First-principles data

WS2, 2D form, uniaxial ε = +1.5% along the shortest lattice translation | PBE0@PBE | calculated electronic band gap: 2.9 eV
Co3Ni3Sn4S4 in Cm, #8, under biaxial strain of -0.8% in the (001) plane | PET-OMat-S (machine-learned potential) | mean atomic volume: 16 Å³ per atom
TaMo2ReS8 in Pmm2, #25, under biaxial strain of -1% in the (010) plane | r2SCAN+D3(BJ) | energy difference ΔE with respect to the unstrained lattice: 3.377 meV per atom | average in-plane normal stress (+ tensile, − compressive): -2.945 GPa
Mg2TiGeO6 in R3, #146, under biaxial strain of -2% in the (0001) plane | LDA (remark: doubtful: the differences between the cells may be largely numerical noise or rounding) | mh* (harmonic average over directions): 1.314 mₑ
YScSi2O7 in C2, #5, biaxially strained by +3.6% in the (001) plane, cell otherwise fixed | HSE03 | calculated lowest direct band-gap energy E_dir: 6.037 eV
Ni4GeSi3 in R3 | PBE | lattice parameter a: 6.436 Å | c: 8.015 Å | density: 6.787 g/cm³ | mean nearest-neighbor separation: 2.385 Å | minimum first-shell distance around Ge: 2.451 Å | maximum distance from Ge to its first-shell neighbors: 2.500 Å
KTi2CP in P4mm, #99 | PBEsol | formation energy per atom: -0.4 eV atom⁻¹
HfTiN in Cmmm, #65 | PBEsol | electronic density of states near the Fermi level (within about 0.2 eV): 0.451 states/eV per atom
MgSnS2 in P4/nmm, #129, at 4 GPa | LDA | electron effective mass: 0.42 mₑ
Bi4Te2Se in R-3m, #166, +1.6% [1-100] uniaxial strain | PBE+D3 (remark: doubtful: the gap is so narrow that the bands may be crossed or inverted) | calculated lowest direct band-gap energy E_dir: 0.065 eV
MgZn4O5 in Cm, -1.2% biaxial strain in the (100) plane | LDA | calculated electronic band gap: 1.2 eV; vs experimental value: Zn0.8Mg0.2O (alloy, wurtzite, P63mc): optical gap 3.75 eV (film, 300 K, nominal composition, Mg fraction 0.1725 by EDX, Tauc plot of absorption)
orthorhombic ZnSiN2, at 15 GPa | PET-OMat-S (machine-learned potential) | mean atomic volume: 10 Å³ per atom
InN, under biaxial strain of -1.5% in the (0001) plane | MACE-MPA-0 (machine-learned potential) (remark: without LO-TO splitting) | highest optical phonon frequency at Γ: 566 cm^-1; vs experimental value: InN (F-43m): highest zone-centre phonon 457 cm⁻¹ (film, Raman scattering)
Si2CGe in P3m1, #156, -2.4% [0001] uniaxial strain | r2SCAN | mean atomic volume: 15 Å³ per atom
Ba2LaRuO6 in P-1 | PBEsol | formation energy per atom: -2.5 eV atom⁻¹
Sn4Ge7Si in P3m1, #156, [0001], [11-20] shear strain component = +0.75% | r2SCAN | energy difference ΔE with respect to the unstrained lattice: 0.136 meV per atom | shearing stress: 0.239 GPa
NbSSe in P-6m2 | LDA | formation energy per atom: -1.0 eV atom⁻¹
InGa2AlO6 in Cm, -0.8% biaxial strain in the (001) plane | SevenNet-l3i5 (machine-learned potential) | energy difference ΔE with respect to the unstrained lattice: 1.054 meV per atom | average in-plane normal stress (+ tensile, − compressive): -1.803 GPa
moganite (SiO2), +2% [001] uniaxial strain | PBEsol (remark: doubtful) | mh* (harmonic average over directions): 2.996 mₑ
PbTiO3 in I4/mcm, #140 | GLLB-SC | calculated electronic band gap: 3.0 eV
HfZrGe2O8 in P2 | r2SCAN | mean atomic volume: 11 Å³ per atom
4H-GaSe, -0.5% [11-20] uniaxial strain | rev-vdW-DF2 | mean atomic volume: 25 Å³ per atom; vs experimental value: unstrained GaSe (P63mc): volume 24.41 Å³/atom (diffraction)
YNbO4 in Cmmm, #65 | SevenNet-0 (machine-learned potential) (remark: without LO-TO splitting) | highest optical phonon frequency at Γ: 742 cm^-1; vs experimental value: YNbO4 (M fergusonite (monoclinic), C2/c): highest zone-centre phonon 832 cm⁻¹ (Raman-active modes only, Raman spectroscopy)
PNbS4 in I-4, #82, under biaxial strain of -1% in the (001) plane | r2SCAN | softest optical mode frequency at q = 0 (negative if unstable): 112.0 cm^-1
NiAgCu2 in I-4m2, #119, +1.2% [110] uniaxial strain | LDA | mean atomic volume: 12 Å³ per atom
TiGe2O6 in C222, #21 | SevenNet-0 (machine-learned potential) | formation energy per atom: -2.1 eV atom⁻¹
WTiO4 in Cmmm, #65 | PBE | softest optical mode frequency at q = 0 (negative if unstable): 148.8 cm^-1
Ru3Ir2Co in C2/m, #12, under biaxial strain of -0.5% in the (100) plane | PBEsol | electronic density of states near the Fermi level (within about 0.2 eV): 1.026 states/eV per atom | spin polarisation near the Fermi level: 1.02 % | largest local spin magnetic moment μ_spin: 0.354 μB | energy difference ΔE with respect to the unstrained lattice: 1.484 meV per atom | average in-plane normal stress (+ tensile, − compressive): -3.566 GPa
C7Sn in Cm, #8 | PBE (remark: doubtful: it includes the strain energy of another functional's geometry) | formation energy per atom: 0.7 eV atom⁻¹
Sn2WSiO8 in R3m, #160, at 1 GPa | r2SCAN | mh* (harmonic average over directions): 3.139 mₑ
MgZn3O4 in Cm, #8, under biaxial strain of -1.5% in the (100) plane | PBE | mean atomic volume: 12 Å³ per atom
HfSnSe2S2, 2D form | HSE06 (remark: doubtful) | ionisation energy: 6.5 eV